r2SCAN meta-GGA gives tetragonal Ta$_{2}$Cr (I4/mmm) (-0.5% uniaxial strain parallel to [110]) a lattice constant a of 3.121 Å, a lattice constant c of 9.735 Å, a density of 14.49 g/cm³, a mean distance to the nearest neighbour of 2.662 Å, a shortest distance from Ta to its first shell of neighbours of 2.662 Å and a longest distance from Ta to its first shell of neighbours of 3.365 Å. GGA-PBEsol gives orthorhombic La$_{2}$AsSe (Fmmm) an energy of formation of -1.8 eV/atom. r2SCAN meta-GGA gives WAlO4 (Immm) (remark: doubtful: the cells may differ in a second way, such as a distortion that only some of them made, so their differences needn't come from the stated change) a lattice constant a of 6.464 Å, a lattice constant b of 6.519 Å, a lattice constant c of 11.60 Å, a mean distance to the nearest neighbour of 1.916 Å, a shortest distance from W to its first shell of neighbours of 1.889 Å and a longest distance from W to its first shell of neighbours of 2.008 Å. r2SCAN meta-GGA predicts that rhombohedral TiGaBr$_{6}$ (R$\bar{3}$) has an energy of formation of -1.2 eV/atom. HSE06 hybrid DFT gives LaHfSbO6 (P312) (+0.5% biaxial strain in the (11-20) plane) a theoretical band gap of 5.2 eV. GAM predicts that Zn5In2O8 (I-4m2) (remark: doubtful: it includes the strain energy of another functional's geometry) has an energy of formation of -1.2 eV/atom. GGA-PBEsol predicts that tetragonal Ti$_{5}$Te$_{4}$ (I4/m) has a volume of 23 Å³/atom. In experiments on it, the volume is 21.65 Å³/atom (diffraction). SevenNet-0+D3(BJ) (machine-learned potential) gives C10H12As2O8S2 (P-1) a volume of 11 Å³/atom.